Computed values

| Formula | Space group | System | Method | Result | experiment |
|---|---|---|---|---|---|
| Pb₂HfTiO₆ | #25 | under biaxial strain of +1% in the (001) plane | GGA-PBEsol | lattice parameter along the a axis 4.053 Å; b 8.010 Å; c-axis length 4.162 Å; volumetric mass density 9.055 g/cc; average nearest-neighbor distance ⟨dNN⟩ 2.043 Å; shortest O–X distance (X in the first shell) 1.763 Å | - |
| MnFeNi | #44 | under biaxial strain of -2.4% in the (001) plane | MEAM (force field) | strain energy per atom 10.88 meV/atom; average of the two in-plane principal stresses (tension taken as positive) -6.219 GPa | - |
| SnGeSi2O8 | Immm | -2% uniaxial strain along [100] | GGA-PBEsol | electron band mass 0.32 m_e | - |
| KLaHf₂O₆ | #38 | starting from the Amm2 structure | PW91 | hole effective mass (harmonic mean over directions) 1.401 m_e | - |
| gallium phosphide | #187 | - | GGA-PBEsol | density of states N(E) averaged over approximately EF ± 0.2 eV 0.380 states/eV per atom; average vF 10.78 10⁵ m/s; energy relative to wurtzite 480.7 meV/atom | - |
| LaYAl₂O₆ | #123 | - | GGA-PBEsol | elastic modulus C33 376.0 GPa; elastic modulus C44 153.2 GPa; Poisson's ratio (Voigt–Reuss–Hill average) 0.226; vL (polycrystal) 8.098 km s⁻¹; polycrystalline transverse sound velocity 4.819 km s⁻¹; θD from the mean sound velocity 729.2 K | - |
| K₃BrI₂ | #164 | - | WC | hole effective mass (harmonic mean over directions) 1.148 m_e | - |
| Ge₂SSe | #26 | +3% biaxial (001) strain at constant perpendicular cell length | rev-vdW-DF2 | strain energy per atom 10.95 meV/atom; average of the two in-plane principal stresses (tension taken as positive) 2.538 GPa | - |
| petedunnite (CaZnSi₂O₆) | #15 | - | HSE06@PBE | calculated energy band gap 6.23 eV | - |
| Al₄GeSiS₁₀ | #31 | under biaxial strain of +1.6% in the (001) plane | PET-OMat-S (machine-learned potential) | mean atomic volume 22.4 Å³ per atom | - |
| Mg₃Zn₃S₅Se | #156 | - | GGA-PBEsol | hole effective mass (harmonic mean over directions) 0.424 m_e | - |
| hexagonal BaTiO3 | P63/mmc | -3% biaxial strain in the (0001) plane | GGA-PBE | mean atomic volume 13.0 Å³ per atom | unstrained BaTiO3 (P63/mmc): volume 13.21 Å³/atom (296 K, diffraction) |
| zeta′-Ag₂Ga | - | - | rSCAN | calculated energy band gap 0.00 eV | - |
| ScGaAs₂O₈ | #81 | - | GGA-PBEsol | mean atomic volume 18.3 Å³ per atom | - |
| GeSi₂N₄ | #6 | under biaxial strain of +1.5% in the (100) plane | GGA-PBE | mean atomic volume 11.5 Å³ per atom | - |
| CrTaO4 | I41md | +2% biaxial strain in the (001) plane | GGA-PBE | largest local magnetic moment (spin contribution) 2.986 μ_B | - |
| cubic perovskite cesium cadmium fluoride | - | under biaxial strain of -2.4% in the (001) plane | GGA-PBE | mean atomic volume 18.4 Å³ per atom | - |
| CrTi₃ZrN₅ | #107 | under biaxial strain of -1.6% in the (001) plane | GGA-PBEsol | mean atomic volume 9.5 Å³ per atom | - |
| BaSrZn₂O₂S₂ | #38 | under biaxial strain of -0.75% in the (001) plane | r2SCAN+rVV10 | hole effective mass (harmonic mean over directions) 0.692 m_e | - |
| Ge₄SSeTe₂ | #6 | under +1.12% shear between [100] and [010] | GLLB-SC | electron band mass 0.32 m_e | - |
| Ta₄PtAl₁₁ | #21 | - | MACE-MPA-0 (machine-learned potential) | mean atomic volume 15.4 Å³ per atom | - |
| SnReS₂Se₂ | #156 | under biaxial strain of -3% in the (0001) plane | GGA-PBE | density of states N(E) averaged over approximately EF ± 0.4 eV 0.543 states/eV per atom | - |
| LaY3O6 | R3 | -0.5% biaxial strain in the (0001) plane | GGA-PBEsol | lattice parameter along the a axis 5.828 Å; c-axis length 15.10 Å; volumetric mass density 5.624 g/cc; average nearest-neighbor distance ⟨dNN⟩ 2.232 Å; shortest O–X distance (X in the first shell) 2.211 Å; distance from O to its farthest first-shell neighbor 2.536 Å | - |
| In₂BSb₃ | #164 | under biaxial strain of -2% in the (112̄0) plane | GGA-PBEsol | density of states N(E) averaged over approximately EF ± 0.2 eV 0.454 states/eV per atom; average of the two in-plane principal stresses (tension taken as positive) -2.246 GPa | - |